Simulation summary

| compound | symmetry | case | experiment | theory | remark | result |
|---|---|---|---|---|---|---|
| WMoAl<sub>10</sub> | P312, no. 149 | - | - | EAM (force field) | - | incompressibility 69 GPa |
| PbSi5C3Ge3 | P3m1 | - | - | optB88-vdW | doubtful: it includes the strain energy of another functional's geometry | E<sub>f</sub> 0.2 eV atom⁻¹ |
| SnPbI<sub>4</sub> | P2/m, no. 10 | - | - | PBE0 | - | calculated direct gap E<sub>g</sub>,dir 3.274 eV |
| RbGaCuAs<sub>2</sub> | P-4m2, no. 115 | at 4 GPa | - | DFT-LDA | - | ΔV/V -7.972 % |
| orthorhombic Sn2AsBr | Amm2 | uniaxial [100] strain of +3%, laterally clamped | - | rev-vdW-DF2 | doubtful | DOS within ~0.2 eV of E<sub>F</sub> 0.088 states/eV per atom |
| SrPbZrHfO<sub>6</sub> | Pm, no. 6 | - | - | SevenNet-l3i5 (machine-learned potential) | without LO-TO splitting | highest Γ-point phonon frequency 717 cm-1 |
| LaN<sub>3</sub>O<sub>6</sub> | R3m, no. 160 | - | - | B3LYP | - | calculated direct gap E<sub>g</sub>,dir 4.596 eV |
| marcasite-type RuSb<sub>2</sub> | Pnnm, no. 58 | - | Debye temperature = 359 K (single crystal, calorimetric, specific heat) | PET-MAD-S 1.6 (machine-learned potential) | - | G<sub>VRH</sub> 83.53 GPa; E<sub>VRH</sub> 202.5 GPa; Poisson's ratio from the Hill-averaged bulk and shear moduli 0.212; longitudinal wave velocity of the polycrystalline aggregate 5.083 km s⁻¹; polycrystalline shear wave velocity 3.073 km s⁻¹; θ<sub>D</sub>^el 363.3 K |